Simulation summary

MgZnLa2In2 (space group Cmme) was studied in DFT (PBEsol) (remark: doubtful: it relaxed to a cell whose proportions differ from the given one's by over 8%), where its volume equals 27 Å³/atom.
Cs2F6Re (space group P-3m1) (ε_biax = +0.75% in the (0001) plane) was studied in DFT (PBEsol), where its volume equals 19 Å³/atom.
GdKS2 (space group R-3m) was studied in MACE-MPA-0 (machine-learned potential), where its volume equals 27 Å³/atom. In experiments on it, the volume is 26.29 Å³/atom (293 K, diffraction).
CdAsP (space group C2) (at 1.5 GPa) was studied in DFT (r2SCAN), where its volume equals 21 Å³/atom.
Hg3SSe2 (space group P3m1) was studied in Stillinger-Weber (force field), where its volume equals 27 Å³/atom.
Within DFT (r2SCAN), Hf5Rh (space group C2/m) is found to have a volume of 20 Å³/atom.
Within GAM, Au2AlGaO4 (space group R-3m) is found to have a volume of 12 Å³/atom.
AlPt8 (space group I4/mmm) was studied in EAM (force field), where its volume equals 15 Å³/atom.
Within HISS+SOC, stannite Cu2GeSe4Zn (space group I-42m) (uniaxially strained by +1% along [110]) is found to have a volume of 22 Å³/atom. Measurements on unstrained Cu2GeSe4Zn (I-42m) find a volume of 21.73 Å³/atom (diffraction).
β-MoSi2 (space group P6222) (uniaxially strained by -1.5% along [11-20]) was studied in DFT (r2SCAN), where its volume equals 13 Å³/atom. Experimentally, unstrained MoSi2 (I4/mmm) has a volume of 13.42 Å³/atom (diffraction).
Within PET-OMAD-S+D3(BJ) (machine-learned potential), GaS (space group P-3m1) is found to have a volume of 20 Å³/atom. As measured, GaS (P63/mmc) has a volume of 21.57 Å³/atom (diffraction).
Within DFT (PBEsol), Al9MoNiTa (space group R3) is found to have a volume of 15 Å³/atom.
Within DFT (r2SCAN), PuRu (space group Pm-3m) (uniaxially strained by +0.8% along [110]) (remark: doubtful) is found to have a volume of 20 Å³/atom. In experiments on unstrained PuRu (Pm-3m), the volume is 19.03 Å³/atom (diffraction).
Within DFT (r2SCAN), Hg3Mg5S7Se (space group P3m1) (ε_biax = -1% in the (0001) plane) is found to have a volume of 24 Å³/atom.
Within mBEEF, delafossite ScAgO2 (space group R-3m) is found to have a volume of 14 Å³/atom.
N (space group P-1) (uniaxially strained by -0.75% along [010]) was studied in rev-vdW-DF2, where its volume equals 20 Å³/atom.
Within vdW-DF3-opt1, Al2As3B2N (space group Amm2) is found to have a volume of 15 Å³/atom.
Co2CuAl3 (space group P4/mmm) (+0.75% biaxial strain in the (100) plane) was studied in DFT (r2SCAN), where its volume equals 12 Å³/atom.
Within rVV10, C26H18Se2 (space group P-1) (remark: doubtful: the cell isn't fully relaxed) is found to have a volume of 10 Å³/atom. Measurements on C26H18Se2 (P-1) find a volume of 11.06 Å³/atom (292 K, diffraction).
cubic SnTe was studied in PET-OMat-S (machine-learned potential), where its volume equals 33 Å³/atom. In experiments on SnTe (Fm-3m), the volume is 31.11 Å³/atom (diffraction).
Ag2Al (space group C2/c) was studied in PET-OMAD-S (machine-learned potential), where its volume equals 16 Å³/atom.
Within PET-OMAD-S (machine-learned potential), CuAu-ordered CuInS2 (space group P-4m2) (ε_biax = +0.8% in the (001) plane) is found to have a volume of 21 Å³/atom. As measured, unstrained CuInS2 (I-42d) has a volume of 21.20 Å³/atom (diffraction).
VRh (space group P4/mmm) was studied in DFT (r2SCAN), where its volume equals 13 Å³/atom. Measurements on it find a volume of 13.58 Å³/atom (diffraction).
C4H3OsO4P (space group Cc) was studied in SevenNet-l3i5+D3(BJ) (machine-learned potential) (remark: doubtful: it relaxed to a cell whose proportions differ from the given one's by over 8%), where its volume equals 15 Å³/atom.